DFT results

## ε-Cu3Sb in Pmmn, (100) surface, 8.6 Å film
PW91 results
remark: doubtful: it includes the strain energy of another functional's geometry
surface energy: 0.92 J/m2

## (11-20)-oriented ZrTaCN surface in R3m, no. 160, 4.8 Å thick film
PBE results
surface energy: 2.90 J/m2

## (11-20)-oriented CuPt-ordered InAlP2 surface in R3m, no. 160, 6.1 Å thick film
HSE06@PBE results
calculated smallest direct gap: 1.312 eV
measured: In0.5Al0.5P (zincblende random alloy, F-43m): smallest direct gap 2.6 eV (film, low-temperature optical absorption)

## W2Mo2S7Se in Cm, no. 8, Cl on the S site (ClS) (site 4 of 7), on 1 of 14 sublattice sites
PBE+D3(BJ) results
lattice constant a: 25.07 Å
lattice constant b: 3.158 Å
lattice constant c: 5.480 Å
mean distance from the doped site to its 3 nearest neighbours: 2.509 Å
change in volume per atom: -0.107 %

## TiTaNbO6 in C2/m, no. 12, neutral Ta vacancy (VTa) (site 2 of 2), 36-atom supercell
PBE results
density of states within about 0.4 eV of the Fermi level: 0.189 states/eV per atom

## ScSi2NbTe8 in Cm, neutral Si vacancy (next to 1 Sc and 3 Te), 36-atom cell, from the pure elements
RPBE results
remark: doubtful: it includes the strain energy of another functional's geometry
formation energy: 0.16 eV

## Mg2GeO4 (magnesium orthogermanate) in P-3m1, no. 164, neutral Mg vacancy (VMg) (site 2 of 2), 28-atom host supercell, chemical potentials taken from the elemental phases
PBEsol results
remark: doubtful: it includes the strain energy of another functional's geometry
formation energy: 10.18 eV

## (110)-oriented half-Heusler TiPtGe surface in F-43m, no. 216, 10.4 Å thick film
WC results
electron affinity: 4.18 eV

## AlN (aluminum nitride), (11-20) surface, 9.4 Å thick film
LDA results
remark: doubtful: it includes the strain energy of another functional's geometry
surface energy: 2.52 J/m2

## (11-20)-oriented CoNiSi4 surface in R-3m, no. 166, 3.8 Å thick film
PBE results
surface energy: 1.45 J/m2

## Co3Ni2Si10 in C2/m, no. 12
PBE results
lattice constant a: 12.60 Å
lattice constant b: 3.802 Å
lattice constant c: 9.324 Å
β of the conventional cell: 119.5 °

## wolframite-type indium vanadate
PBE results
shortest distance between two atoms: 1.750 Å